Computed values

At the HSE06 hybrid DFT level, GaInTeO6 (space group P312, no. 149) shows a cell volume per atom of 11.4 Å3/atom.
At the r²SCAN+rVV10 level, spinel magnesium scandium sulfide shows a cell volume per atom of 21.4 Å3/atom. When MgSc2S4 (Fd-3m) is measured, the volume is 21.43 Å³/atom (diffraction).
According to r²SCAN+rVV10, TaErSrBaO6 (space group I-4, no. 82) (non-spin-polarized) has a cell volume per atom of 14.3 Å3/atom.
According to GGA-PBEsol, Al2Nb (space group I4/mmm, no. 139) has a cell volume per atom of 16.1 Å3/atom.